TiNb3Co7Cu (R3m) by PBEsol -> lattice parameter a 4.712 Å, unit-cell parameter c 22.83 Å, density 9.108 g cm⁻³, average nearest-neighbor distance 2.447 Å
IrTlS₂ (P6₃/mmc), in the CsIrS₂ lattice by r2SCAN -> bulk modulus B 48 GPa
delafossite CuInO2 (R-3m), +1.12% shear strain between [0001] and [11-20] by r²SCAN+rVV10 -> electron effective mass 0.51 m₀
CuRhMg₅ (P4/mmm) by PBEsol -> near-Fermi-level density of states (DOS, window half-width ≈ 0.2 eV) 0.404 states/eV per atom, shear modulus (VRH average) 26.83 GPa, isotropic Young's modulus in the Voigt–Reuss–Hill (VRH) scheme 70.04 GPa, second-order elastic constant C11 105.8 GPa, second-order elastic constant C12 25.86 GPa, second-order elastic constant C13 49.66 GPa
Cu₂Pt₂Co (P-3m1) by AM05 (remark: doubtful: it includes the strain energy of another functional's geometry) -> formation enthalpy -0.05 eV atom⁻¹
niobium(IV) telluride (NbTe₂) (P6₃/mmc) by rev-vdW-DF2 -> atomic volume 26.1 Å³/atom; vs experiment: NbTe2 (C2/m): volume = 26.20 Å³/atom (diffraction)
Ni₅Rh₇ (Pmm2) by PBEsol -> magnetization M 0.37 Bohr magnetons per atom
CaGeC₂O₆ (R-3) by HSE06+BSE -> median photon energy hν for optical transitions 7.222 eV
Hg₂Zn₂SSe₃ (R3m) by r²SCAN+rVV10 -> calculated bandgap 0.19 eV
YAu2Al2 (I4/mmm) by HSE06 -> bulk modulus B 107 GPa
Pd₇Fe (Fm-3m), biaxial ε∥ = +2.25%, (110) plane by r2SCAN -> atomic volume 15.1 Å³/atom
AuAgF6 (P312) by rMS-RPBEl -> formation enthalpy -0.90 eV atom⁻¹
rutile MgF2 (P42/mnm) by r2SCAN -> calculated min. direct gap 8.070 eV; vs experiment: band gap = 12.0 eV
BiBa₄O₆ (R-3c), biaxial ε∥ = -1.2%, (10-10) plane by r2SCAN -> atomic volume 18.9 Å³/atom
HfV2Ta6C6 (Immm) by SG4 -> near-Fermi-level density of states (DOS, window half-width ≈ 0.4 eV) 0.474 states/eV per atom
Pb₃BeS₂Se₂ (R3m) by PBEsol -> electron effective mass 0.58 m₀
ZnSr₃ (P4/mmm), ε_biax = +3% in the (001) plane, all other strains zero by r2SCAN -> near-Fermi-level density of states (DOS, window half-width ≈ 0.2 eV) 1.004 states/eV per atom, mean magnitude of the group velocity on the Fermi surface 3.437 10⁵ m/s, energy difference ΔE with respect to the unstrained lattice 8.320 meV per atom, average of the two in-plane principal stresses (tension taken as positive) 1.082 GPa
Ru₅Nb₄Ta (P2/m), at 5 GPa by r2SCAN -> atomic volume 15.5 Å³/atom
Zn₂Ge₂PAs₃ (C2) by HSE06 -> calculated min. direct gap 1.333 eV
Ag₃Pt₄Ir (P3m1), biaxial ε∥ = +0.5%, (0001) plane by PET-OMat-S (machine-learned potential) -> energy difference ΔE with respect to the unstrained lattice 0.798 meV per atom, average of the two in-plane principal stresses (tension taken as positive) 1.565 GPa
cubic NaTaO3 (Pm-3m) by LDA (remark: doubtful) -> hole effective mass (harmonic mean over directions) 1.581 m₀
Pd₅PtAs (P4/mmm), biaxial ε∥ = +1.5%, (001) plane by MACE-MPA-0 (machine-learned potential) -> atomic volume 16.3 Å³/atom
InAg₂Gd (P4/mmm), P4/mmm configuration, 33% heteroatomic pairs by PBEsol -> near-Fermi-level density of states (DOS, window half-width ≈ 0.4 eV) 1.125 states/eV per atom, spin polarization P close to the Fermi level -47.89 %, maximum site-projected spin moment 7.032 μB, energy relative to the Fm-3m ordering 188.1 meV per atom
BeRbAs (P6₃/mmc) by PBEsol (remark: doubtful) -> electron effective mass 0.34 m₀
TaF₃Br (C2/m) by evGW0@r²SCAN -> calculated bandgap 4.76 eV
Ni₅CoFeMn (Amm2) by HSE06 -> atomic volume 11.5 Å³/atom
FeHfAs (P-62m), in the NbFeAs lattice by PBEsol -> bulk modulus B 253 GPa
bromoform (CHBr₃) (P6₃), at 4 GPa by LDA -> atomic volume 17.4 Å³/atom
Mo₃V (Fm-3m), at 7.5 GPa by optB86b-vdW -> atomic volume 14.5 Å³/atom
Rh₃Nb (P6₃/mmc) by PBEsol -> bulk modulus B 282 GPa
Ru₂Ba₄SO₇ (C2/m) by mBEEF -> near-Fermi-level density of states (DOS, window half-width ≈ 0.4 eV) 0.543 states/eV per atom
ScNaS₂ (R-3m), +1.5% [11-20] uniaxial strain by PBEsol -> unit-cell parameter c 19.57 Å, density 2.768 g cm⁻³, average nearest-neighbor distance 2.638 Å, minimum first-shell distance around Na 2.837 Å, d_max from Na to its first coordination shell 2.849 Å, mean ε_trans -0.361 %; vs experiment: unstrained ScNaS2 (R-3m): c = 19.744 Å (powder diffraction)